1. MgScPdIn [F4̄3m]: PET-MAD-S 1.6 (machine-learned potential) volume 19.1 Å³/atom
2. Cu₂SbNS₈ [C2]: r²SCAN+D3(BJ) volume 23.2 Å³/atom
3. MgBiO3 [R-3], +1% biaxial strain in the (10-10) plane: r2SCAN meta-GGA volume 13.6 Å³/atom
4. ZnO [P6₃mc], -1% biaxial strain parallel to (112̄0): PET-MAD-S 1.6 (machine-learned potential) volume 11.7 Å³/atom
5. Mg₂Zn₄Se₄STe [P1]: DFT (PBEsol) volume 23.9 Å³/atom
6. CuAlTe2 [Pm], at 1.5 GPa: r²SCAN+D3(BJ) volume 24.7 Å³/atom
7. HfGaS [P4/nmm]: rev-vdW-DF2 volume 17.4 Å³/atom
8. HfNbW₂C₄ [Pmm2]: r2SCAN meta-GGA volume 11.0 Å³/atom
9. Cs₂NaRhCl₆ [Fm3̄m]: PET-OMat-S (machine-learned potential) volume 28.6 Å³/atom
10. RhPt₅ [C2/m]: r²SCAN+SOC volume 15.0 Å³/atom
11. Ti₂NiAl₉ [P1̄]: BEEF-vdW volume 15.6 Å³/atom
12. In₂Al₂NP₃ [Pmm2], [010] axis strained uniaxially by -1.5%: HISS volume 19.5 Å³/atom
13. LaAgCdSb₂ [P3m1], under 3 GPa pressure: PET-OMat-S+D3(BJ) (machine-learned potential) volume 26.5 Å³/atom
14. Sr4ZnS5 [I4/mmm]: SevenNet-l3i5+D3(BJ) (machine-learned potential) volume 25.1 Å³/atom
15. GdSnN [P4/nmm]: r2SCAN meta-GGA volume 22.5 Å³/atom
16. Ta3GaC [Cmcm]: PET-OMAD-S (machine-learned potential) volume 14.4 Å³/atom
17. AgCu₂Sn [Amm2]: SOGGA volume 15.2 Å³/atom
18. Cd₃ZnS₄ [R3m]: Stillinger-Weber (force field) volume 23.4 Å³/atom
19. HfSi [Fm3̄m]: PET-OMAD-S (machine-learned potential) volume 18.5 Å³/atom [measured: HfSi (Pnma): volume = 16.97 Å³/atom (diffraction)]
20. KPt₂Se₃ [R3̄m]: DFT-LDA volume 24.1 Å³/atom
21. CsAlS₂ [Ama2]: r2SCAN meta-GGA volume 34.8 Å³/atom
22. Pt₃Rh [P6̄m2]: PET-OMat-S (machine-learned potential) volume 15.3 Å³/atom
23. RbLaF₄ [P4/mmm]: AM05 volume 18.3 Å³/atom [measured: RbLaF4 (Pnma): volume = 16.84 Å³/atom (295 K, diffraction)]
24. AuCu3 [I4/mmm]: HSE06 hybrid DFT volume 13.5 Å³/atom [measured: AuCu3 (Pm-3m): volume = 13.08 Å³/atom (diffraction)]
25. Ba₄Sr₂Te₅S [Cm]: DFT (PBEsol) volume 38.0 Å³/atom
26. CoPtSi₄ [P4/mmm]: PET-OMAD-S (machine-learned potential) volume 14.0 Å³/atom
27. Ta2Nb3VC6 [P3m1]: DFT-LDA volume 10.6 Å³/atom
28. SNF [P-421c], at 2 GPa: r²SCAN+D3(BJ) volume 13.1 Å³/atom
29. AlB2-type YB₂: BEEF-vdW volume 12.1 Å³/atom [measured: volume = 12.12 Å³/atom (diffraction)]
30. CaMg₇Se₈ [F4̄3m]: PET-OMAD-S (machine-learned potential) volume 27.2 Å³/atom
31. CaCd2PdPt [Cmcm]: PET-MAD-S 1.6 (machine-learned potential) volume 21.5 Å³/atom
32. WTa₅C₆ [C222]: DFT (PBEsol) volume 13.5 Å³/atom